First-principles data

| compound | space group | system | theory | remark | result | lab value |
|---|---|---|---|---|---|---|
| rhombohedral (NF3)(CF4) | #160 | - | BSE on r2SCAN | - | linear dichroism of the N K edge 19.23 Mb; depth of the N K edge's first peak under the conduction band by the Bethe-Salpeter equation 10.1 eV | - |
| YO | R-3m | - | DFT-r2SCAN | - | formation energy -3.14 eV per atom | - |
| rhombohedral Mo16S31 | #160 | - | r2SCAN+rVV10 | - | net magnetic moment 0.00 μB per atom | - |
| hexagonal LiMgTa2O4F | #188 | - | DFT-r2SCAN | - | density 8.24 g/cm³; energy above competing phases 47 meV/atom; cohesive energy 6.31 eV/atom | - |
| (001)-oriented tetragonal Sr3GeN2 surface | #127 | - | DFT-r2SCAN | - | surface energy 0.71 J/m² | - |
| RuO2H | P21 | no spin | DFT-r2SCAN | - | formation energy -1.00 eV per atom | - |
| (110)-oriented tetragonal Sr21Nd6O26 surface | #139 | - | DFT-r2SCAN | - | work function 2.92 eV | - |
| Li2Pd2Be7B | R3m | - | DFT-r2SCAN | - | volume 9.1 Å³ per atom | - |
| orthorhombic Sc6Ni18Ge11 | #71 | - | DFT-r2SCAN | - | formation energy -0.58 eV per atom | - |
| CdMnVO5 | Pbam | - | DFT-r2SCAN | - | density 5.50 g/cm³; energy above competing phases 34 meV/atom; cohesive energy 5.00 eV/atom | - |
| LiB | P63/mmc | (21-30) surface | DFT-r2SCAN | - | surface energy 0.88 J/m² | - |
| (21-32)-oriented hexagonal Pb4Bi3 surface | #176 | - | r2SCAN+rVV10 | - | work function 3.95 eV | - |
| tetragonal CaLaY2Te4 | #123 | wavelength: 555, thickness: 200 | PBEsol, from the optical spectrum | - | plasma energy of the free electrons 4.70 eV | - |
| LiGe | I41/amd | (116) surface | DFT-r2SCAN | - | work function 3.05 eV | - |
| rutile GeO2 | P42/mnm | temperature: 300 | DFT-r2SCAN | - | lattice thermal conductivity in its best direction at 300 K by the Boltzmann equation in r2SCAN 62.24 W/(m K); mean lattice thermal conductivity with one isotope of each element at 300 K by the Boltzmann equation in r2SCAN 49.34 W/(m K); share of the heat-carrying phonons' scattering that is by four-phonon collisions at 300 K by the Boltzmann equation in r2SCAN 2.4 %; free path beyond which half of the heat is carried at 300 K by the Boltzmann equation in r2SCAN 62.0 nm; lattice thermal conductivity along a at 300 K by the Boltzmann equation in r2SCAN 39.02 W/(m K); lattice thermal conductivity along b at 300 K by the Boltzmann equation in r2SCAN 39.02 W/(m K) | GeO2 (P42/mnm): thermal conductivity 52.9 W/(m K) (film, 1100 nm, along c, 300 K, time-domain thermoreflectance) |
| (021)-oriented orthorhombic LiAl(CN2)2 surface | #60 | - | DFT-r2SCAN | - | ionization potential 6.44 eV | - |
| Fe3Al2Si3O12 | Ia-3d | - | r2SCAN+U | the magnetic order is undecided | largest atomic moment 3.56 μB; magnetisation 0.00 T; lead of parallel spins over the best other order -2 meV per magnetic atom | - |
| rhombohedral BeSiO3 | #167 | temperature: 300, grain: 20 | DFT-r2SCAN | - | lattice thermal conductivity along c at 300 K by the Boltzmann equation in r2SCAN 14.74 W/(m K) | - |
| cubic VCo | #221 | - | DFT-r2SCAN | - | bulk modulus 210 GPa | - |
| trigonal Li2CaSi4S4 | #164 | - | G0W0 from r2SCAN, before the exciton | - | computed band gap by G0W0, before the exciton 1.98 eV | - |
| SrCo2Al9 | I41/amd | (112) surface, no spin | DFT-r2SCAN | - | work function 4.01 eV | - |
| CsGaS2-mC16 | #15 | - | r2SCAN+rVV10 | - | density 3.67 g/cm³; energy above competing phases 26 meV/atom; cohesive energy 3.75 eV/atom | - |
| CaBi2 | Cmcm | - | r2SCAN, for the best-conducting or the mean polarisation | - | energy of the lowest plasmon for the best-conducting or the mean polarisation 14.27 eV | - |
| orthorhombic SmNiH3 | #63 | - | DFT-r2SCAN | 4f moments left out | largest atomic moment 0.68 μB; magnetisation 0.20 T; size of the spin polarisation at Fermi level 21 %; lead of parallel spins over the best other order 12 meV per magnetic atom | - |